| Formula | Space group | System | Method | Remark | Result | experimental value |
|---|---|---|---|---|---|---|
| olivine lithium cobalt arsenate | - | T/K = 300 | r2SCAN+U | - | phonon thermal conductivity (κ$_{ph}$) 2.3 W m-1 K-1; isotopically pure κ$_{ph}$ 2.3 W m-1 K-1; lattice thermal conductivity of a polycrystal with 100 nm grains 2.0 W m-1 K-1; phononic thermal diffusivity 0.82 mm²/s; isochoric heat capacity Cv 2.84 MJ/(m³ K); heat-capacity-weighted relative anharmonic linewidth (% of phonon frequency) 7.0 | - |
| In3AlSb4 | P-43m | - | r2SCAN+rVV10 | - | orientation-averaged linear CTE (100 K) 2.4 10⁻⁶/K; orientation-averaged linear CTE (200 K) 4.5 10⁻⁶/K; orientation-averaged linear CTE (300 K) 5.1 10⁻⁶/K; orientation-averaged linear CTE (400 K) 5.3 10⁻⁶/K; orientation-averaged linear CTE (500 K) 5.5 10⁻⁶/K; orientation-averaged linear CTE (700 K) 5.5 10⁻⁶/K | - |
| NaLuS2 | R-3m | at 300 K | r2SCAN meta-GGA | - | phonon thermal conductivity (κ$_{ph}$) 4.6 W m-1 K-1; isotopically pure κ$_{ph}$ 4.6 W m-1 K-1; lattice thermal conductivity of a polycrystal with 100 nm grains 3.3 W m-1 K-1; phononic thermal diffusivity 2.6 mm²/s; isochoric heat capacity Cv 1.78 MJ/(m³ K); heat-capacity-weighted relative anharmonic linewidth (% of phonon frequency) 1.8 | - |
| manganese hexafluorozirconate (MnZrF$_6$) | R$\bar{3}$, rhombohedral | - | r2SCAN+U | - | rms vibrational amplitude of manganese along a single axis at T = 298 K 0.102 Å; rms vibrational amplitude of zirconium along a single axis at T = 298 K 0.096 Å; rms vibrational amplitude of fluorine along a single axis at T = 298 K 0.157 Å | - |
| β-FeP4 | C2/c | - | r2SCAN meta-GGA | - | rms vibrational amplitude of iron along a single axis at T = 298 K 0.051 Å; rms vibrational amplitude of phosphorus along a single axis at T = 298 K 0.059 Å | - |
| Tm$_2$MgSe$_4$ spinel | - | - | r2SCAN meta-GGA | - | mean static relative permittivity ε$_s$ 12.2; mean energy ⟨ħω⟩ of the polar phonon modes 28 meV; average phonon energy 18 meV | - |
| iridium(III) fluoride (IrF$_3$) | R$\bar{3}$c, rhombohedral | T/K = 300 | r2SCAN meta-GGA | - | 50% thermal conductivity accumulation frequency at 100 nm grain size 83 cm-1; 90% thermal conductivity accumulation frequency at 100 nm grain size 152 cm-1 | - |
| La2 O5 Zr1 | Pnma, orthorhombic | holes | r2SCAN with spin–orbit coupling | - | Seebeck coefficient at 300 K and a carrier concentration of 1e+18 cm⁻³ 696 μV/K; Seebeck coefficient at 300 K and a carrier concentration of 1e+19 cm⁻³ 498 μV/K; Seebeck coefficient at 300 K and a carrier concentration of 1e+20 cm⁻³ 302 μV/K; Seebeck coefficient at 300 K and a carrier concentration of 1e+21 cm⁻³ 113 μV/K | - |
| MgTa2O6 | P42/mnm | - | r2SCAN meta-GGA | - | pressure coefficient of the highest-frequency mode 4.5 cm-1/GPa; mode Grüneisen parameter of the highest-frequency phonon 0.99; lowest mode Grüneisen constant from 50 cm-1 upwards -5.0; B 195 GPa | bulk modulus = 205.8 GPa (powder, high-pressure synchrotron X-ray diffraction) |
| Ag2 Hf1 S6 Sc2 | P$\bar{3}$1m, trigonal | holes | HSE06 with spin–orbit coupling | - | Seebeck coefficient at 600 K and a carrier concentration of 1e+18 cm⁻³ 684 μV/K; Seebeck coefficient at 600 K and a carrier concentration of 1e+19 cm⁻³ 487 μV/K; Seebeck coefficient at 600 K and a carrier concentration of 1e+20 cm⁻³ 297 μV/K; Seebeck coefficient at 600 K and a carrier concentration of 1e+21 cm⁻³ 110 μV/K | - |
| Cd4TeSe3 | R3m | - | r2SCAN+rVV10 and r2SCAN | signs depend on the cell's orientation | piezoelectric constant e$_{15}$ -0.10 C/m2; piezoelectric constant e$_{22}$ 0.14 C/m2; piezoelectric constant e$_{31}$ -0.08 C/m2; piezoelectric constant e$_{33}$ 0.24 C/m2 | - |
| B2 Cl1 O4 Pr1 | P$\bar{1}$, triclinic | - | r2SCAN meta-GGA | - | conduction-band Fröhlich electron–phonon coupling constant 5.33; electron-polaron binding energy E$_b$ 292 meV; hole Fröhlich parameter α$_h$ 7.82; effective LO phonon energy ħω_LO 50 meV | - |